According to r2SCAN, hcp Al has a cell volume per atom of 16 Å³/atom. In the lab, Al (Fm-3m) shows a volume of 16.41 Å³/atom (diffraction). According to r2SCAN, the (100) surface of WPtAu in P4/nmm (6.9 Å film) has a surface energy γ of 2.3 J/m^2.